Calculated properties

## tetragonal CuOsZr2 [#123], (110) face, t_film = 4.6 Å
MACE-MPA-0 (machine-learned potential) results
E_surf: 1.54 J/m²

## cubic PdSb2 [#205], (001) face, t_film = 6.5 Å
rev-vdW-DF2 results
remark: doubtful
work function Φ: 4.71 eV

## alpha-GeTe, (11-20) face, t_film = 8.4 Å
PBE results
valence band maximum below the vacuum level: 4.75 eV

## ThCr2Si2-type As2BaPd2 [#139], Sr dopant on a Ba site, 1 out of 5
PBE results
DOS near E_F (about ±0.4 eV): 0.487 states/eV per atom

## W3Mo2N5 [Cm]
PBEsol results
heat of formation: -0.38 eV/atom

## Si2CGe [P3m1]
r2SCAN results
lattice constant a: 3.466 angstrom
length of lattice vector c: 11.73 angstrom

## monoclinic ClCuTe2 [#14]
LDA results
theoretical energy band gap: 0.48 eV
experiment: optical gap 1.2 eV (single crystal, 298 K, spectral reflectance)

## tetragonal ordered Ge2.5Si0.5N4 [#82], neutral Cu interstitial, pure-element reservoirs, 28-atom supercell
PBE results
remark: doubtful: it includes the strain energy of another functional's geometry
formation enthalpy: 6.46 eV

## tetragonal ordered Hf0.2Zr0.8O2 [#87], neutral O-site vacancy (next to 4 Zr), pure-element reservoirs, 45-atom supercell
optB88-vdW results
remark: doubtful: it includes the strain energy of another functional's geometry
formation enthalpy: 6.33 eV

## trigonal C6Si5Sn [#156], Bi dopant on a Si site (site 2 of 5), 1 out of 20
PBEsol results
lattice constant a: 3.191 angstrom
length of lattice vector c: 15.68 angstrom
average distance from the dopant site to its 4 nearest neighbors: 2.183 angstrom
atomic volume change ΔΩ/Ω_0: 2.698 %

## monoclinic GaAlO3 [C2/m], (100) surface, 11.7 Å film
PBEsol results
conduction band minimum below the vacuum level: 3.71 eV

## WMoGe2Si2 [Amm2]
PBE results
heat of formation: -0.20 eV/atom

## hexagonal InP3Sb2 [#187], (11-20) face, t_film = 4.6 Å
PET-MAD-S 1.6 (machine-learned potential) results
E_surf: 0.27 J/m²

## monoclinic C3GeO8 [#5], Sb dopant on a C site (site 2 of 2), 1 out of 6
r2SCAN results
total spin magnetic moment of the cell: 1 μB
maximum local spin moment: 0.237 μB

## orthorhombic ordered W0.25Mo0.75Te2 [#25], neutral Mo-site vacancy (site 2 of 3), supercell size: 24 atoms
rev-vdW-DF2 results
remark: doubtful
total spin magnetic moment of the cell: 0.335 μB
maximum local spin moment: 0.064 μB

## wurtzite AlN, (10-10) face, t_film = 13.5 Å
PBE+D3(BJ) results
remark: doubtful: it includes the strain energy of another functional's geometry
E_surf: 2.61 J/m²

## LaFe4P12 [Im-3]
r2SCAN results
DOS near E_F (about ±0.4 eV): 0.294 states/eV per atom

## orthorhombic ordered PtGe0.5Si0.5 [#51], (100) face, t_film = 4.9 Å
PBE results
work function Φ: 4.95 eV

## rhombohedral ordered Ga0.5Al0.5N [#160], (11-20) face, t_film = 4.7 Å
HSEsol results
conduction band minimum below the vacuum level: 3.58 eV

## zinc-blende AlAs [#216], (110) face, t_film = 12.2 Å
PBE0@PBE results
theoretical energy band gap: 2.31 eV
experiment: bulk AlAs (F-43m): band gap 2.23 eV (4 K)

## cubic Ba2O6PbZr [#225], La dopant on a Ba site, 1 out of 8
vdW-DF-C09 results
remark: doubtful: the moment doesn't fit the electron count, so bands are partly filled on this k-mesh
total spin magnetic moment of the cell: 0.530 μB
maximum local spin moment: 0.038 μB

## monoclinic ordered BiSbTe2.5Se0.5 [#8], (010) face, t_film = 8.6 Å
PBE results
valence band maximum below the vacuum level: 4.95 eV

## CsCl-type HgLi, neutral H interstitial, supercell size: 32 atoms
PBEsol results
DOS near E_F (about ±0.4 eV): 0.299 states/eV per atom

## orthorhombic CaO3Sn [#62], (001) face, t_film = 8.4 Å
PBE results
valence band maximum below the vacuum level: 6.06 eV
experiment: CaO3Sn (Pnma): ionisation energy 8.207 eV (film, 17 nm, in situ UPS)